When Nb₂SnC MAX phase is calculated with optB86b-vdW, the mean atomic volume is 15.8 Å^3/atom.
Experimentally, Ba2YInTe5 (Cmc21) has a band gap of 1.36 eV (powder, diffuse reflectance). We ran r2SCANh on Ba₂YInTe₅ (barium yttrium indium telluride) (Cmc2₁) and found that its theoretical min. direct gap is 1.60 eV.
Experimentally, CuBr (F-43m) has a cohesive energy of 2.9 eV per atom. When gamma-CuBr is calculated with r²SCAN, the cohesive energy (Ec) is 2.94 eV/atom.
We ran vdW-DF3-opt2 on reedmergnerite (NaSi₃BO₈) and found that its G_iso is 47.6 GPa, its isotropic Young's modulus is 118 GPa, its ν (polycrystalline) is 0.237, its elastic stiffness constant C11 is 214 GPa, its elastic stiffness constant C12 is 13.4 GPa and its elastic stiffness constant C13 is 49.9 GPa.